Computed values

At the DFT-LDA level, ScCuS2 [P3m1] shows an average volume per atom of 17.0 Å^3/atom. In experiments on it, the volume is 18.40 Å³/atom (diffraction).
According to HSEsol, CoMn [Pm-3m] (remark: doubtful) has an average volume per atom of 12.8 Å^3/atom.
At the vdW-DF2 level, MgPtZn [Pm] shows an average volume per atom of 17.1 Å^3/atom.
At the DFT (PBEsol) level, NaGeCl3 [R3c] (ε_biax = +0.75% in the (0001) plane) shows an average volume per atom of 27.4 Å^3/atom.
According to optPBE-vdW, ScPt2Ni [P4/mmm] has an average volume per atom of 15.2 Å^3/atom.
At the PET-OMAD-S (machine-learned potential) level, Cd4O3S [I-42m] (at 12 GPa) shows an average volume per atom of 14.4 Å^3/atom.
At the revTPSS level, Ni2P [P-62m] shows an average volume per atom of 10.7 Å^3/atom. As measured, it has a volume of 11.17 Å³/atom (diffraction).
At the PET-OMat-S (machine-learned potential) level, InTaO4 [Cmmm] (-1% uniaxial strain along [100]) shows an average volume per atom of 12.7 Å^3/atom. In the lab, unstrained InTaO4 (P2/c) shows a volume of 11.98 Å³/atom (diffraction).
At the DFT-LDA level, KO [C2/m] shows an average volume per atom of 17.6 Å^3/atom. As measured, KO (Cmce) has a volume of 19.10 Å³/atom (diffraction).
According to PET-OMAD-S (machine-learned potential), Mg2SnS3 [P-3m1] has an average volume per atom of 19.5 Å^3/atom.
At the DFT-LDA level, In2Ga4NP4As [P1] shows an average volume per atom of 20.0 Å^3/atom.
According to r2SCAN meta-GGA, LaScZn2 [Fm-3m] has an average volume per atom of 22.8 Å^3/atom.
According to DFT (PBEsol), CoGeN2 [P63/mmc] has an average volume per atom of 10.0 Å^3/atom.
At the r2SCAN+D3(BJ)+SOC level, KHg2AlS4 [I222] shows an average volume per atom of 25.2 Å^3/atom.
According to r2SCAN+rVV10, BeS [P-3m1] has an average volume per atom of 15.8 Å^3/atom.
According to DFT (PBEsol), ordered Sc0.2In0.6Al0.2N [R3m] has an average volume per atom of 14.2 Å^3/atom.
According to MACE-MPA-0 (machine-learned potential), MgCu2GeTe4 [I-42m] (ε_biax = +4.5% in the (001) plane) has an average volume per atom of 30.2 Å^3/atom.
At the r2SCAN meta-GGA level, ZrNi2As2 [P-3m1] shows an average volume per atom of 16.1 Å^3/atom.
At the r2SCAN meta-GGA level, SrMg2N2 [P-3m1] shows an average volume per atom of 14.3 Å^3/atom.
According to PET-OMat-S (machine-learned potential), Mg2SiSe4 [I-42m] has an average volume per atom of 27.7 Å^3/atom.
According to DFT (PBEsol), SrCa5Te6 [C2/m] has an average volume per atom of 32.0 Å^3/atom.
According to PET-OMat-S (machine-learned potential), La6TeS12 [R-3] has an average volume per atom of 27.4 Å^3/atom.
At the PET-OMat-S (machine-learned potential) level, HfNiSi2 [P4/nmm] shows an average volume per atom of 14.9 Å^3/atom.
According to SevenNet-l3i5 (machine-learned potential), LaHfPt2Ge2 [P-3m1] has an average volume per atom of 20.3 Å^3/atom.